DFT results

HSE06 predicts that tetragonal YCuOSe(100) (space group P4/nmm, No. 129) (3.8 Å film) has a theoretical direct band gap of 1.988 eV. In the lab, bulk YCuOSe (P4/nmm) shows an optical gap of 2.58 eV (polycrystal, bulk sample).
HSE06 predicts that monoclinic LaBiO₂Se (space group P2₁/m, No. 11) has a theoretical direct band gap of 3.399 eV.
LDA predicts that orthorhombic PbCd₄Te₅ (space group Imm2, No. 44) has a theoretical direct band gap of 1.254 eV.
HSE06 predicts that monoclinic silver metaborate(001) (space group C2/c, No. 15) (5.7 Å film) has a theoretical direct band gap of 4.006 eV.
WC gives rhombohedral MgHg₃SeTe₃(112̄0) (space group R3m, No. 160) (4.5 Å film) a theoretical direct band gap of 1.846 eV.
HISS predicts that the (100) surface of BaH2TeO2F4 (space group Pmn21) (12.3 Å film) has a theoretical direct band gap of 7.104 eV. As measured, bulk BaH2TeO2F4 (Pmn21) has an optical gap of 5.9 eV.
HSEsol gives rhombohedral cesium strontium bromide (space group R3c, No. 161) a theoretical direct band gap of 5.610 eV.
r2SCAN+D3(BJ)-ATM gives the (100) surface of SrSnS2 (space group P21/m) (4.2 Å film) a theoretical direct band gap of 2.377 eV.